Calculated properties

MgCd3Zn2Se6 [No. 156], (11-20) plane strained biaxially by +2.4% by DFT-HSE06 => lowest optical phonon at the zone centre (negative if imaginary) 24.59 cm⁻¹
CsRbHCl [R3m], -0.8% biaxial strain in the (0001) plane by LC-ωPBE => calculated band gap 9.38 eV
Ga4In [C2/m] by DFT-r2SCAN => lowest optical phonon at the zone centre (negative if imaginary) 47.08 cm⁻¹
stannite-type Cu2ZnGeTe4, -0.75% axial strain in the [100] direction by PBEsol+D3(BJ) => calculated band gap 0.00 eV
ZrTiO4 [No. 109] by TPSSh => calculated band gap 3.35 eV [expt.: ZrTiO4 (alloy, Pbcn): band gap = 3.65 eV (diffuse reflectance at room temperature)]
RaAlInTe4 [I222], +2.4% uniaxial strain along [100], other dimensions held by DFT-HSE06 => mean distance to the nearest neighbour 2.826 Å, shortest distance from Ra to its first shell of neighbours 3.728 Å, longest distance from Ra to its first shell of neighbours 3.758 Å
CaPtH2 [No. 166] by DFT-PBEsol => volume 13.8 Å³ per atom
Hf3Rh6Zn2Ga [No. 71] by vdW-DF-C09 => density of states within about 0.4 eV of the Fermi level 0.465 states/eV per atom
LaRu2Si2N [No. 139], -3% axial strain in the [110] direction by PET-OMat-S (machine-learned potential) => lowest optical phonon at the zone centre (negative if imaginary) 78.09 cm⁻¹
RbCsO [F-43m] by DFT-r2SCAN => calculated band gap 1.90 eV
YZrFeAl3 [No. 160] by DFT-PBEsol => density of states within about 0.2 eV of the Fermi level 1.000 states/eV per atom, spin polarisation near the Fermi level -11.16 %, shear modulus (Hill average) 64.39 GPa, Young's modulus (Hill average) 159.6 GPa, elastic constant C11 186.7 GPa, elastic constant C12 59.09 GPa
MgCd4S5 [R3m], -3.6% biaxial strain in the (11-20) plane by optB88-vdW => calculated smallest direct gap 1.202 eV
Sr2In [No. 139] by OFR2 => energy of formation -0.35 eV per atom
Li2O [No. 136], -1.5% axial strain in the [100] direction by vdW-DF-C09 => energy relative to the unstrained cell 0.091 meV/atom, uniaxial stress, positive in tension -0.183 GPa
Sc2TiInO [P4/mmm] by DFT-PBEsol (remark: without LO-TO splitting) => top optical phonon 531 cm⁻¹
PbGeP2 [No. 122] by DFT-PBEsol => volume 23.0 Å³ per atom
orthorhombic LaTaO4 by CAM-B3LYP => calculated band gap 8.11 eV
Hf3Te2 [No. 139] by optB88-vdW => density of states within about 0.4 eV of the Fermi level 0.574 states/eV per atom
BaAgAsSe3 [No. 11] by DFT-PBEsol => lowest optical phonon at the zone centre (negative if imaginary) -38.98 cm⁻¹
MgGa2Se4 [No. 121] by DFT-PBEsol => volume 24.7 Å³ per atom
Ir2Rh2Cu [No. 8], under 20 GPa by HISS => volume 12.5 Å³ per atom
Ca2In3GaTe8 [No. 6] by DFT-r2SCAN => volume 34.2 Å³ per atom
BaLaSn2O6 [Fm-3m], on the lattice of BaLaAl2O6 by DFT-PBEsol => calculated band gap 0.00 eV
BeZn3S4 [P3m1] by DFT-PBEsol => volume 18.0 Å³ per atom